Calculated properties

PdPt3Te4 in Cm, -1% (010) biaxial strain; LDA; volume 21.9 Å³/atom
pyrite-type RuS2 in Pa-3, at 9 GPa; r2SCAN; volume 14.2 Å³/atom; vs measured: RuS2 (Pa-3) at ambient pressure: volume = 14.72 Å³/atom (diffraction)
SnGeSi4 in P-1; GFN1-xTB (tight binding); volume 23.7 Å³/atom
BiMn2ScO6 in R3, -0.8% biaxial strain in the (0001) plane; PBE; volume 11.8 Å³/atom
PbTiS3 in R3m, +1% uniaxial strain along [11-20]; LDA; volume 20.5 Å³/atom
In2AlAs3 in P3m1; r²SCAN+rVV10; volume 26.2 Å³/atom
Zr3Tl in Pm-3n; PBEsol; volume 21.8 Å³/atom
Mn3Fe9Co4 in Pmmm, uniaxial strain ∥ [001]: -0.75%; SevenNet-l3i5 (machine-learned potential); volume 11.3 Å³/atom
Na4P3Br3 in Imm2; PBE; volume 39.5 Å³/atom
Pt3PdGeSi3 in Pm; PET-OMat-S (machine-learned potential); volume 15.6 Å³/atom
AgCuSn in I4/mmm, uniaxial strain ∥ [110]: -2.4%; PET-OMAD-S (machine-learned potential); volume 17.6 Å³/atom
ordered Mg0.25Cd0.75O in Amm2; PBEsol; volume 15.8 Å³/atom
BiSb in R3m; SCAN; volume 32.5 Å³/atom
Ga3AlAs4 in P3m1, +1% biaxial strain in the (0001) plane; GFN1-xTB (tight binding); volume 23.8 Å³/atom
ordered Ag2Sb0.5As0.5 in P4mm; optB88-vdW; volume 20.5 Å³/atom
BaSnHf2O6 in Amm2, +1% uniaxial strain along [100]; MACE-MPA-0+D3(BJ) (machine-learned potential); volume 14.6 Å³/atom
aphthitalite (K3NaS2O8), at 7.5 GPa; PBE; volume 13.1 Å³/atom; vs measured: K3NaS2O8 (P-3m1) at ambient pressure: volume = 14.59 Å³/atom (diffraction)
MgLaLuO4 in I4mm, at 6 GPa; MS2; volume 12.0 Å³/atom
CaSrSn2O6 in P4/mmm; MACE-MPA-0 (machine-learned potential); volume 13.7 Å³/atom
Au4Ag5Sn3 in P3m1; PBEsol; volume 18.5 Å³/atom
Ge3C in P3m1; GFN1-xTB (tight binding); volume 18.4 Å³/atom
ordered PbS0.5Se0.5 in P4/mmm, -1.2% (110) biaxial strain; PET-OMat-S (machine-learned potential); volume 28.0 Å³/atom
TaSb2VO10 in Amm2, +0.75% (010) biaxial strain; PBEsol; volume 16.1 Å³/atom
V2NbTa2C5 in Immm; PBE; volume 10.5 Å³/atom
L10 NiFe in P4/mmm; r2SCAN; volume 11.2 Å³/atom; vs measured: volume = 11.49 Å³/atom (diffraction)
In2YAl3N6 in Cm, -1% (001) biaxial strain; PBEsol; volume 12.9 Å³/atom
GaInAsSb in Pmm2; PET-OMat-S (machine-learned potential); volume 29.9 Å³/atom
AgIn in R-3m; PBEsol; volume 20.0 Å³/atom
ordered W0.5Mo0.5O3 in I4/mmm, -0.75% (100) biaxial strain; PBEsol; volume 13.6 Å³/atom
Co3Pt2Ni3 in P-4m2, -2% (001) biaxial strain; CHGNet 0.3.0 (machine-learned potential); volume 12.0 Å³/atom
ZrWGe in Ima2; LDA; volume 16.8 Å³/atom
GaScN2 in C2/m; revPBE; volume 10.9 Å³/atom